Simulation summary

CsScCdS3 in Cmcm, orthorhombic | PET-OMat-S (machine-learned potential) | GH: 15.78 GPa | E_VRH: 39.64 GPa | largest normal-mode wavenumber at the simulation cell's Brillouin-zone center: 316.0 cm⁻¹ | Poisson's ratio νH in the Hill approximation: 0.256 | aggregate compressional wave velocity VP: 3.523 km/s | speed of sound (shear waves, polycrystal): 2.018 km/s
Pt2Ag in P-3m1 | rMS-RPBEl | V/N: 15.5 Å^3/atom
Ta2WFe in P4/mmm, tetragonal | r²SCAN | V/N: 15.7 Å^3/atom
PdPtSe4 in P2_1/c, monoclinic, superlattice, 1/1 stacking | WC (remark: doubtful: it includes the strain energy of another functional's geometry) | ΔHf: -0.26 eV/atom
CsCl-type HfRh | LDA | ΔHf: -0.84 eV/atom [lab value: formation enthalpy -191.6 kJ/mol (experimental value quoted from Topor and Kleppa)]
CoSe, sheet | r²SCAN | E_vac − EF: 4.49 eV
Cd3S2Se in Cc | r2SCAN+rVV10 | V/N: 26.2 Å^3/atom
Te2Se, atomically thin sheet | r2SCAN+D3(BJ) | ΔHf: 0.15 eV/atom
YHoGa4 in F-43m, cubic, superlattice, 1/1 stacking | PBEsol | calculated density: 7.790 g/cm3 | mean distance to the closest neighbouring atom: 2.872 Å | cell length a: 7.687 Å | mean interatomic distance between holmium and its 16 nearest neighbouring atoms: 3.222 Å | mean interatomic distance between yttrium and its 16 nearest neighbouring atoms: 3.222 Å
Sc2Se3, atomically thin sheet, bilayer, one layer rotated by 180°, Se over deeper-lying Se | rev-vdW-DF2 (remark: doubtful: two programs disagree under rev-vdW-DF2) | bilayer E_bind per unit area: 0.281 J m⁻²
IrGa2 in C2/m, monoclinic | r²SCAN | ΔHf: -0.45 eV/atom
Hg2OTe in I-42d, tetragonal | optB86b-vdW (remark: doubtful: it includes the strain energy of another functional's geometry) | ΔHf: -0.14 eV/atom
Cd4MgHgSe4Te2 in Pmm2, orthorhombic, superlattice, 1/1 stacking | PBEsol | ΔHf: -0.53 eV/atom
Ag2AlGaS4 in I-4, 1 + 1 superlattice | SCAN0 | calculated Eg: 3.65 eV
HfTiCu3 in P2_1/m, monoclinic, superlattice, 2/2 stacking | PBEsol | V/N: 14.4 Å^3/atom
V6MoFe in Pm-3, cubic | HSE06 | V/N: 12.9 Å^3/atom